First-principles data

zinc-blende MnN in F-43m, cubic was studied in SevenNet-0 (machine-learned potential), where its K0 equals 170 GPa. Experiment gives MnN (I4/mmm) a bulk modulus of 173 GPa (powder, X-ray diffraction in a diamond anvil cell).